Simulation summary

With an optimally tuned hybrid with spin-orbit coupling, we obtain for tetragonal BaO₂ in I4/mmm a theoretical band gap of 5.2 eV.

Calculations on MgBi₄Te₇ in P3̄m1 with HSE yield a theoretical band gap of 1.0 eV.

With DD-r2SCANH, we obtain for Al₄CO₄ in Cmc2₁ a theoretical band gap of 6.6 eV.

Calculations on CaGe(PO4)2 in C2/c with HSE yield a theoretical band gap of 6.4 eV.

Calculations on ZnHg₂Te₃ in Cc with HSE yield a theoretical band gap of 0.6 eV.

With HSE, we obtain for double perovskite ScBa₂SbO₆ a theoretical band gap of 5.3 eV. As measured, it has a band gap of 4.2 eV (powder, diffuse reflectance).

Calculations on MgGa2SnN4 in I-42m with HSE yield a theoretical band gap of 2.3 eV.

Calculations on MnY₄Te₇ in Cm with HSE yield a theoretical band gap of 0.8 eV.